- GeSiO4 (space group P-42_1m, tetragonal), nitrogen incorporated on the oxygen sublattice (N_{O}) (next to 2 Ge and 1 Si), 12.5% N: HSE06@PBE (remark: doubtful) calculated widest gap near the Fermi level 2.429 eV
- FeSi-type RuSi (space group P213): PBE0 calculated widest gap near the Fermi level 1.614 eV, calculated gap between filled and empty levels 1.614 eV; vs lab value: band gap = 0.26 eV (electrical transport)
- Ge3SiO8 (space group C2), neutral Ge vacancy (site 2 of 2), 24-atom cell: HSE06@PBE (remark: doubtful) calculated widest gap near the Fermi level 2.396 eV
- Pb4SnS2Se3 (space group C2/m): DFT (PBE) calculated widest gap near the Fermi level 0.254 eV, calculated gap between filled and empty levels 0.254 eV